First-principles data

| compound | symmetry | functional | result | experimental value |
|---|---|---|---|---|
| wurtz-stannite CdAg2SiS4 | - | HSE06 hybrid DFT | calculated band gap 2.2 eV | band gap 2.56 eV (powder, diffuse reflectance) |
| IrAgBa2O6 | Fm-3m, cubic | r2SCAN meta-GGA | site-resolved magnetic moment (Ag) 0.38 μB; site-resolved magnetic moment (Ir) 1.08 μB; site-resolved magnetic moment (O) 0.24 μB | - |
| GaUF6 | Fm-3m | r2SCAN+U | ΔEf -3.2 eV per atom | - |
| C11H10AuCl4N | P-1, triclinic | r2SCAN+rVV10 | per-atom electron population of the occupied C(2p) states 2.9; VBM-referenced center of mass of the occupied C 2p partial DOS -4.77 eV; per-atom electron population of the occupied Cl(3p) states 5.4; VBM-referenced center of mass of the occupied Cl 3p partial DOS -2.15 eV | - |